Simulation summary

Within MACE-MPA-0 (machine-learned potential), Bi2Sb2SeSTe4 (space group #8) is found to have an average volume per atom of 33.5 Å^3/atom.

CdHg2SeTe2 (space group #156) was studied in MACE-MPA-0 (machine-learned potential), where its average volume per atom equals 34.7 Å^3/atom.

Within PBE, CaPbTi2O5S (space group #38) is found to have an average volume per atom of 15.1 Å^3/atom.

tantalum disilicide (space group #139) was studied in PBEsol, where its average volume per atom equals 14.4 Å^3/atom. As measured, TaSi2 (P6422) has a volume of 14.47 Å³/atom (diffraction).

Within PBEsol, Ge2Sb2Te5 (space group Cm) is found to have an average volume per atom of 29.9 Å^3/atom.

vanadium(II) selenide (space group #194) was studied in PET-OMat-S (machine-learned potential) (remark: not the ground state), where its average volume per atom equals 17.9 Å^3/atom. Measurements on it find a volume of 16.59 Å³/atom (diffraction).

CdHg2S3 (space group #36) was studied in PBE, where its average volume per atom equals 26.6 Å^3/atom.

Within PBE, MoAl2 (space group #65) is found to have an average volume per atom of 15.3 Å^3/atom.

Within PBEsol, Hf3ZrN4 (space group #221) is found to have an average volume per atom of 11.4 Å^3/atom.

Cd3SeTe2 (space group P31m) was studied in PBE+D3(BJ), where its average volume per atom equals 32.8 Å^3/atom.

Within PBE, antiferrodistortive strontium titanium oxide is found to have an average volume per atom of 12.1 Å^3/atom. Measurements on it find a volume of 11.84 Å³/atom (diffraction).

elemental silicon was studied in GFN1-xTB (tight binding), where its average volume per atom equals 22.0 Å^3/atom. Measurements on it find a volume of 20.02 Å³/atom (298 K, diffraction).